Simulation summary

PBEsol0 run on RbKTlFeO₄ (I4̄) (remark: not the ground state) finished: magnetic moment = 0.62 μ_B/atom
HSE06 run on MgZnS₂ (I4̄2d), (110) facet, film 5.9 angstroms in thickness finished: calculated energy band gap = 3.91 eV
r2SCAN run on ThBi (Imma), Sb on the Bi site (Sb_Bi) (next to 4 Bi and 8 Th), 1 out of 16 finished: lattice parameter along the a axis = 6.943 Å, b = 10.66 Å, c-axis lattice parameter = 6.640 Å, mean distance between the dopant and its 12 nearest neighbours = 3.498 Å, relative variation of the volume per atom = -0.339 %
HSE06 run on Cu2SnCl6, Pd substituting for Cu in a sheet, 1 in 8 finished: calculated E_gap (HOMO-LUMO) = 1.639 eV, net spin magnetization integrated over the cell = 1 μB, maximum local spin moment = 0.843 μB
PBEsol run on W₄Mo (I4/m), (100) facet, film 7.0 angstroms in thickness finished: mean density of states in a window of roughly ±0.2 eV centred on EF = 0.914 states/eV per atom
PBEsol run on ScFeAl₂ (P4/mmm), (110) facet, film 8.3 angstroms in thickness finished: mean density of states in a window of roughly ±0.2 eV centred on EF = 1.103 states/eV per atom, spin polarisation near the Fermi level = -8.44 %, maximum local spin moment = 1.783 μB
PBEsol run on Hf₃AlN (Cmcm) finished: heat of formation = -1.02 eV/atom
PBEsol run on Pd₅Ni₇, (100) surface slab, ~12 Å thick ({10-12} of the parent hexagonal lattice), outermost Pd replaced by Fe finished: mean density of states in a window of roughly ±0.2 eV centred on EF = 1.495 states/eV per atom, spin polarisation near the Fermi level = -77.21 %, maximum local spin moment = 3.018 μB
MACE-MPA-0 (machine-learned potential) run on W4Mo2C3 (Cm) finished: bulk modulus = 360 GPa
r2SCAN run on K3HfTa2O9 (P-3m1) finished: lattice parameter along the a axis = 5.719 Å, c-axis lattice parameter = 7.009 Å
r2SCAN run on BaAg3Te3 (R-3), neutral Ag vacancy, 28-atom cell, from the pure elements finished: E_f = 1.12 eV
r²SCAN+D3(BJ) run on Bi3SbSe3Te3 (Cm) finished: lattice parameter along the a axis = 7.340 Å, b = 4.237 Å, c-axis lattice parameter = 20.33 Å
rVV10 run on NbMoS₃Se (Cm), 2D form, 2-layer stack finished: vacuum work function = 5.88 eV
MACE-MPA-0 (machine-learned potential) run on Mg₃ZnIn₂ (P4/mmm), (110) facet, film 6.7 angstroms in thickness finished: E_surf = 0.56 J m-2
r2SCAN run on Ga₂Al₂N₃P (R3m), Hg on the Al site (Hg_Al) (3-fold site), 1 out of 8 finished: substitution energy = 3.07 eV
PBEsol+SOC run on NiCl₂ (P6₃mc) finished: maximum local spin moment = 1.421 μB, maximum magnitude of the site-projected orbital moment = 0.126 μB [experiment: NiCl2 (R-3m): ordered moment 2.11 μB (for Ni)]